C9H20N4 (Cmc21): theory against experiment

Volume
- experiment: 8.17 Å³/atom (200 K, diffraction)
- calculated, r²SCAN+rVV10: 7.73 Å³/atom